Task: estimate the SCAN+rVV10 result for trigonal BaBePH in P3m1.
Answer: volume 17.2 Å³ per atom

Task: estimate the HSE result for orthorhombic LaNbO4 in Cmc21.
Answer: volume 13.6 Å³ per atom
In experiments on LaNbO4 (C2/c), the volume is 13.85 Å³/atom (diffraction).